Crystal  Space group  System  Method  Remark  Volume [Å³/atom]  measured
AgGaSe2  P-4m2  -  PBEsol  -  24.3  AgGaSe2 (I-42d): volume 24.42 Å³/atom (diffraction)
In₃MgIr  #221  -  PBEsol  -  27.1  -
Bi₅SbS₄Te₅  #156  (0001) biaxial strain, ε = -1%  HSE06+D3  -  30.2  -
Cs2UO4  I4/mmm  +1.5% biaxial strain in the (001) plane  PBEsol  -  20.6  -
TaRb₂FrTe₄  #121  -  r2SCAN  -  46.4  -
Fe₂Sr₃O₄Cl₂  #139  -  PET-OMat-S (machine-learned potential)  -  17.2  -
Lu₆CN₂  #12  -  HSE06  -  19.5  -
V₂KBr₆  #162  non-spin-polarized  vdW-DF-cx  -  29.1  -
SnLa₄Se₃  #139  uniaxially strained by -0.75% along [110]  r2SCAN  -  30.3  -
ordered GaTe₀.₅Se₀.₅  #46  (001) biaxial strain, ε = -1.5%  PBEsol  -  23.8  -
Al₂Ti₆O  #164  at 3 GPa  vdW-DF-cx  -  14.6  -
Ni₂PtCo₃FeMn  #10  -  PET-OMat-S (machine-learned potential)  -  11.8  -
GaFeY  #129  -  PET-OMAD-S (machine-learned potential)  -  18.3  -
Sb₂GaPAs₂  #44  -  MACE-MPA-0 (machine-learned potential)  doubtful: it relaxed to a cell whose proportions differ from the given one's by over 8%  28.9  -
AgCa₂LiCl₆  #146  at 1 GPa  HSE06  -  24.2  -
Au₃AlO₆  #12  uniaxially strained by -0.5% along [010]  PBEsol  -  12.4  -